First-principles data

## hexagonal RhLa (P63/mmc)
r2SCAN results
300 K resistivity of 8-nm-wide square nanowires calculated with the r²SCAN functional: 56.2 μΩ·cm

## orthorhombic W3Ti (Immm), (013) facet
r2SCAN results
electron work function: 3.99 eV

## tetragonal TaHf4N5 (I4/m)
r2SCAN results
shear modulus μ: 159 GPa
Young's modulus of elasticity: 405 GPa

## K3Co12Ge2As34 (C2/m)
r2SCAN results
shear modulus μ: 96 GPa
Young's modulus of elasticity: 226 GPa

## monoclinic Li2H3IO6 (P21/m)
r2SCAN+rVV10 results
net magnetic moment μ: 0.00 μB/atom

## orthorhombic ReMoN (Pnnm)
r2SCAN results
heat of formation: -0.30 eV/atom

## monoclinic Si2SeS3 (C2)
r2SCAN results
mass density: 2.53 g/cm^3
atomization energy per atom: 4.12 eV/atom

## monoclinic PtSr16Te15O64 (P2)
HSE06 results
computed band-gap energy: 2.17 eV

## Li2B6O9F2 (Cc)
an optimally tuned hybrid (PBE-based) results
computed energy difference ΔEg between the smallest direct and fundamental band gaps using the optimally tuned (OT) hybrid: 0.08 eV
tuned amount of Fock exchange in the short range: 38.9 %
spread of the WF selected for tuning: 0.81 Å²

## kagome SnFe, (0001) facet
r2SCAN results
electron work function: 4.68 eV
measured: SnFe (hexagonal kagome (alternating Fe3Sn and Sn2 layers), P6/mmm): work function 4.1 eV (film, (0001) face, secondary electron cut-off photoemission)

## monoclinic TiPbBa2O6 (Pc)
r2SCAN results
net magnetic moment μ: 0.00 μB/atom

## hexagonal IrMg35 (P-6m2)
r2SCAN results
mass density: 2.22 g/cm^3
energy above the lowest-energy combination of other phases: 21 meV per atom
atomization energy per atom: 1.89 eV/atom
electronic DOS g(EF): 0.32 per eV per atom